Calculated properties

Ag3Sb (Cmcm, No. 63)
functional: DFT-PBEsol
theoretical density: 9.63 g/cm³
total density of states (TDOS) at EF: 0.35 per eV per atom
experimental value: Ag3Sb (phase not stated): density 9.88 g/cm³

CuMn2F6 (P2_1/c, No. 14)
functional: DFT (r2SCAN)
average volume per atom: 12.3 A^3/atom

MnOsIr3 (Cm)
functional: DFT (r2SCAN)
net spin moment: 0.00 Bohr magnetons per atom

water (H2O) (I4_1/amd, No. 141)
functional: r²SCAN+rVV10
net spin moment: 0.00 Bohr magnetons per atom

CoMnGaO4 (Imma, No. 74)
functional: r²SCAN+U+rVV10
net spin moment: 0.00 Bohr magnetons per atom

K2NaSe2Br (P6_3/mmc, No. 194)
functional: derived from HSE06 under pressure (with r²SCAN+rVV10's cells and pressures)
magnitude of the derivative of the HSE06 energy gap with respect to ln V: 0.74 eV

YHfC2 (R-3m, No. 166)
functional: DFT-PBE
net spin moment: 0.00 Bohr magnetons per atom

BaTeF8 (I-4, No. 82)
functional: G0W0 with spin-orbit coupling
calculated band-gap energy: 7.66 eV

CdMn3O4 (Pm-3m, No. 221)
functional: r²SCAN+U
largest site-resolved magnetic moment: 4.30 μ_B
magnetisation μ0M: 0.00 T
energy change from FM to the most stable non-FM ordering: -45 meV per magnetic atom

Li3Ni4MnO8 (P-1, No. 2)
functional: DFT (r2SCAN)
average volume per atom: 8.6 A^3/atom

NbVO2 (R-3m, No. 166)
functional: DFT (r2SCAN)
largest site-resolved magnetic moment: 1.06 μ_B
magnetisation μ0M: 0.10 T
spin polarization ratio at the Fermi energy (absolute value): 19 %
energy change from FM to the most stable non-FM ordering: -49 meV per magnetic atom

HfSnF6 (Fm-3m, No. 225)
functional: DFT (r2SCAN)
E_form: -3.38 eV per atom

LiCrTe2 (P-3m1)
functional: r²SCAN+rVV10
E_form: -0.75 eV per atom

EuCrO3 (Pm-3m, No. 221)
functional: DFT-PBE
theoretical density: 7.45 g/cm³
energy relative to competing phases: 27 meV atom⁻¹
E_coh: 5.58 eV per atom
total density of states (TDOS) at EF: 1.33 per eV per atom
experimental value: EuCrO3 (perovskite, Pnma): density 7.604 g/cm³ (from unit-cell volume)

UB3C3 (Pm-3n, No. 223)
functional: DFT-PBEsol
energy to promote an f electron to empty band states (Hubbard-I limit): 1.6 eV

Mg2CrReO6 (R3, No. 146)
functional: r²SCAN+rVV10
calculated band-gap energy: 0.32 eV

Gd2BeO4 (Cmc21)
functional: DFT (r2SCAN)
calculated lowest direct bandgap: 4.13 eV

Hf3Nb2N6 (P4/mmm, No. 123)
functional: DFT (r2SCAN)
net spin moment: 0.00 Bohr magnetons per atom

double perovskite Sr2NiReO6
functional: DFT (r2SCAN)
average volume per atom: 12.1 A^3/atom
experimental value: volume 12.17 Å³/atom (diffraction)

Re6Co16Si7 (Fm-3m)
functional: DFT (r2SCAN)
average volume per atom: 11.4 A^3/atom

Cs3As (P63/mmc)
functional: r²SCAN+rVV10
calculated band-gap energy: 0.10 eV

RbLuSe2 (P6_3/mmc, No. 194)
functional: DFT (r2SCAN)
E_form: -1.93 eV per atom

Cu2Si2O5 (P-1, No. 2)
functional: DFT (r2SCAN)
average volume per atom: 14.8 A^3/atom

LuYMn4 (F-43m)
functional: DFT (r2SCAN)
theoretical density: 6.84 g/cm³
energy relative to competing phases: 3 meV atom⁻¹
E_coh: 3.66 eV per atom
total density of states (TDOS) at EF: 0.62 per eV per atom